Computed values

At the HSE06 hybrid DFT level, ScAgW2O8 in I-4m2 (at 7.5 GPa) shows a theoretical minimum direct band gap of 2.718 eV. At the HSE06 hybrid DFT level, AlGa3N3Sb in Cm, #8 (biaxial ε_∥ = +1.2%, (001) plane) (remark: doubtful) shows a theoretical minimum direct band gap of 0.659 eV. At the LAK level, monoclinic HfO2 in P21/c, #14 (biaxial ε_∥ = +1%, (010) plane) shows a theoretical minimum direct band gap of 4.878 eV. Measurements on unstrained HfO2 (monoclinic, P21/c) find a smallest direct gap of 5.61 eV (powder, 300 K, diffuse reflectance). At the DFT-LDA level, CdF6SrZn in P312, #149 (biaxial ε_∥ = +1%, (0001) plane) shows a theoretical minimum direct band gap of 4.138 eV.